DFT results

According to r2SCAN+rVV10, RuPtSb6 in C2/m has a magnetic moment of 0.00 μB/atom.

According to DFT-r2SCAN, Ta2Se in P4/nmm has a calculated VBM–CBM gap of 0.00 eV. Measurements on it find a band gap of 0 eV (a metal, no gap).

At the PBEsol+U level, monoclinic CaCrP₂O₇ in P2₁/c shows a low-frequency dielectric constant of 8.1.

According to linear response in r2SCAN, V4SiC2 in Cmcm has a dimensionless e-ph coupling constant of 0.38.

At the DFT-r2SCAN level, monoclinic Cs₂RbCa₂VMo₂O₁₂ in C2/c shows a ΔHf of -2.57 eV per atom.

According to r2SCAN+U, rhombohedral ZnNi₁₇O₁₈(SeO₃)₂ in R3̄m has a shear modulus of elasticity of 50 GPa and an E of 134 GPa.

According to DFT-r2SCAN, the (10-3) surface of Pr2BC2 in C2/m has a surface energy σ of 1.35 J m⁻².

According to DFT-r2SCAN, monoclinic Pt₆AsS₁₁ in P2/m has a volume per atom of 19.1 Å³/atom.